Calculations on a (001) film of HfO2 (about 8 Å thick) with RPBE yield an EA of 1.88 eV. With r2SCAN, we obtain for the C1 Cs1 N1 (010) surface (space group #38) (17.2 Å thin film) an EA of 1.23 eV. With HSE06, we obtain for the cerium(IV) oxide (100) surface (space group #141) (8.5 Å thin film) an EA of 2.62 eV. Measurements on CeO2 (Fm-3m) find an electron affinity of 4 eV (from conduction band minimum versus vacuum). With HSE06@PBE, we obtain for the ordered Ge$_{0.5}$Sn$_{0.5}$O$_2$ (010) surface (space group #65) (9.8 Å thin film) an EA of 6.06 eV. Calculations on the beta-silicon carbide (110) surface (14.0 Å film with H-terminated surfaces) with HSE06@PBE yield an EA of 3.03 eV. With r2SCAN, we obtain for the ordered CdS$_{0.2}$Se$_{0.8}$ (100) surface (space group #44) (4.3 Å thin film) an EA of 3.71 eV. With LDA, we obtain for the (110) surface of rock-salt PbSe (space group Fm-3m) (4.4 Å film) an EA of 3.60 eV. Measurements on PbSe (Fm-3m) find an electron affinity of 4.2 eV. Calculations on the (110) surface of ScCoTe (space group F-43m) (4.3 Å film) with PBE yield an EA of 3.25 eV. With r²SCAN+D3(BJ), we obtain for the Al1 As1 Ga1 Sb1 (11$\bar{2}$0) surface (space group #156) (8.5 Å thin film) an EA of 3.89 eV. With PBE0@PBE, we obtain for a 2D form of ordered HfS$_{1.5}$Se$_{0.5}$ (space group #8) (N = 2 layers) an EA of 4.44 eV. With PBEsol, we obtain for the Al2 N3 Y1 (110) surface (space group #36) (5.0 Å thin film) an EA of 1.75 eV. With HSE06, we obtain for a 2D form of rhombohedral germanium monoselenide (space group #160) (N = 2 layers) (remark: doubtful) an EA of 4.43 eV. In experiments on GeSe (Pnma), the electron affinity is 4.27 eV (ionisation energy less the band gap). With LDA, we obtain for a (11$\bar{2}$0)-oriented slab of Cl4 Pb1 Sr1 (around 8 Å thick, {110} surface in the parent cubic setting, substitutional Ca on the outermost Pb sites) an EA of 2.41 eV. With HSE06, we obtain for a (001)-oriented slab of rubidium tetrahydroborate (film thickness ~10 Å, plane indexed on the ordered lattice, Cl replacing the outermost H atoms) an EA of 2.22 eV. With PBE+D3, we obtain for the (11-20) surface of MgCdS2 (space group P3m1) (10.2 Å film) an EA of 3.79 eV. Calculations on a (11-20) film of GaAlN2 (about 8 Å thick, with B for the outermost Ga) with PBEsol yield an EA of 3.25 eV. With LDA, we obtain for the S$_{I}$ defect (site 2 of 3) in a sheet of ordered MgI$_{0.75}$Br$_{1.25}$ (S doping level: 16.7%) an EA of 6.24 eV. With PBE+D3, we obtain for a 2D form of Bi3 Sb1 Te6 (space group #6) (N = 2 layers) (remark: doubtful) an EA of 4.46 eV. Calculations on the (11-20) surface of AuYS2 (space group P3m1) (11.0 Å film) with r2SCAN yield an EA of 3.15 eV. Calculations on the (110) surface of Pb2TeSe (space group Pmc21) (12.9 Å film) with PBEsol yield an EA of 3.89 eV. Calculations on a 2D form of ordered HfSe$_{0.75}$S$_{1.25}$ with PBEsol yield an EA of 5.24 eV. Calculations on the ordered InP$_{0.6}$Sb$_{0.4}$ (100) surface (space group #119) (4.3 Å thin film) with PBE+D3 yield an EA of 3.50 eV. With PBEsol, we obtain for the (11-20) surface of Ga2AlP2Sb (space group P3m1) (8.1 Å film) an EA of 4.14 eV. Calculations on the Cl2 I1 Tl3 (11$\bar{2}$0) surface (space group #187) (4.6 Å thin film) with PBE0@PBE yield an EA of 1.99 eV. Calculations on the zinc blende titanium monocarbide (110) surface (space group #216) (8.3 Å thin film) with PBEsol yield an EA of 3.40 eV. Calculations on the silver indium telluride (110) surface (space group #122) (4.5 Å thin film) with HSE06@PBE yield an EA of 3.51 eV. Calculations on the Al1 Ga1 In1 P3 (11$\bar{2}$0) surface (space group #156) (6.0 Å thin film) with RPBE+D3 yield an EA of 4.72 eV. With r2SCAN, we obtain for the (001) surface of CaI2 (space group Pnnm) (4.5 Å film) an EA of 2.35 eV. Calculations on the zinc blende gallium(III) phosphide (110) surface (5.8 Å thin film) with PBE0@PBE yield an EA of 4.40 eV. As measured, it has an electron affinity of 3.45 eV (single crystal, (110) face, cleaved surface, approximate preliminary value, photoemission). With PBE, we obtain for the Bi3 Ca2 K5 (100) surface (space group #139) (11.3 Å thin film) an EA of 2.57 eV. With LDA, we obtain for the (11-20) surface of ZnGePAs (space group R3m) (7.8 Å film) an EA of 4.91 eV. With HSE06@PBE, we obtain for a (010)-oriented surface of diaspore (HAlO$_2$) (space group #62) (5.7 Å thin film) an EA of 2.35 eV.